DFT results

HSE06 hybrid DFT run on Tl2HgSiS4 (No. 121) finished: ΔHf = -0.5 eV per atom
r2SCAN meta-GGA run on Pd3Ag5Cd8 (No. 123) finished: ΔHf = -0.2 eV per atom
r2SCAN meta-GGA run on 2H-BaNiO3 (No. 194) finished: ΔHf = -2.0 eV per atom
r²SCAN+rVV10 run on CaCuIn2 (No. 63) finished: ΔHf = -0.4 eV per atom
r²SCAN+D4 run on Y2GeTe7 (Cmmm) finished: ΔHf = -0.8 eV per atom
r2SCAN meta-GGA run on Ba3OBr4 (No. 38) finished: ΔHf = -2.5 eV per atom
r²SCAN+rVV10 run on CsTlCuI3 (No. 63), non-spin-polarized finished: ΔHf = -0.9 eV per atom
r²SCAN+rVV10 run on K2TeI2Cl4 (No. 12) finished: ΔHf = -1.3 eV per atom
r2SCAN meta-GGA run on Rb5Na7Lu4F24 (No. 1) finished: ΔHf = -3.5 eV per atom
r2SCAN meta-GGA run on Li2CaZrS4 (No. 5) finished: ΔHf = -1.9 eV per atom
r²SCAN+rVV10 run on KY2CuS4 (No. 63) finished: ΔHf = -1.9 eV per atom
DFT (PBE) run on SnTa2Se4 (R3m) finished: ΔHf = -0.7 eV per atom
r²SCAN+rVV10 run on SnP2S6 (C2) finished: ΔHf = -0.3 eV per atom
r2SCAN meta-GGA run on NaBaH3 (No. 167) finished: ΔHf = -0.5 eV per atom
r2SCAN meta-GGA run on RbTi2F9 (C2/c) finished: ΔHf = -3.6 eV per atom
r²SCAN+rVV10 run on CsLiTeO3 (No. 160) finished: ΔHf = -1.7 eV per atom
r²SCAN+rVV10 run on 2H epsilon-GaSe finished: ΔHf = -0.7 eV per atom [observed: formation enthalpy = -159 kJ/mol (298 K)]
r2SCAN meta-GGA run on Ta4NiSi (P4/mcc) finished: ΔHf = -0.4 eV per atom
r²SCAN+rVV10 run on Ba2CuN2 (No. 139) finished: ΔHf = -0.5 eV per atom
r2SCAN meta-GGA run on Sc2TcRh (No. 225) finished: ΔHf = -0.5 eV per atom
r2SCAN meta-GGA run on Hf2PoO6 (No. 162) finished: ΔHf = -2.8 eV per atom
r²SCAN+rVV10 run on SbPSO7 (P1) finished: ΔHf = -1.7 eV per atom
r²SCAN+rVV10 run on HfSiS (P4/nmm) finished: ΔHf = -1.3 eV per atom
r2SCAN meta-GGA run on SrTi(PO4)2 (No. 15) finished: ΔHf = -3.0 eV per atom